- Ti6Al2C (P-62m): HSE12s mean atomic volume 14.8 A^3/atom
- NiSn (P6$_{3}$/mmc), -1.5% uniaxial strain along [0001]: DFT (PBEsol) mean atomic volume 16.7 A^3/atom [lab value: unstrained NiSn (P63/mmc): volume 18.18 Å³/atom (diffraction)]
- ordered Sr$_{0.5}$Ca$_{0.5}$PbO$_{3}$ (Pmc2$_{1}$): r2SCAN+rVV10 mean atomic volume 14.1 A^3/atom
- EuOH (R$\bar{3}$m), -4.5% biaxial strain in the (0001) plane: DFT (PBEsol) mean atomic volume 12.4 A^3/atom
- Ti$_{2}$WAl (Fm$\bar{3}$m): hybrid DFT (HSE06) mean atomic volume 15.8 A^3/atom
- YInSc$_{2}$Te$_{2}$ (P4mm): hybrid DFT (HSE06) mean atomic volume 26.5 A^3/atom
- Ca2ScO3Cl (P4/nmm): r2SCAN+D3(BJ)-ATM mean atomic volume 15.2 A^3/atom
- Pb$_{5}$CdSe$_{3}$Te$_{3}$ (P3m1): GFN1-xTB (tight binding) mean atomic volume 27.9 A^3/atom
- Mn3Fe2RuNi3Ga3 (Imm2): r2SCAN+rVV10 mean atomic volume 11.9 A^3/atom
- B-type scandium sesquioxide (C2/m), -0.75% uniaxial strain along [001]: rigid-ion Morse (force field) mean atomic volume 11.6 A^3/atom [lab value: unstrained Sc2O3 (Ia-3): volume 11.96 Å³/atom (diffraction)]
- Cs2NbF4 (I4/mmm): HSE12 (remark: doubtful: this method may have relaxed the cell to another structure than the given one) mean atomic volume 20.5 A^3/atom
- Ni2PdSi2 (P4/mbm): hybrid DFT (HSE06) mean atomic volume 11.8 A^3/atom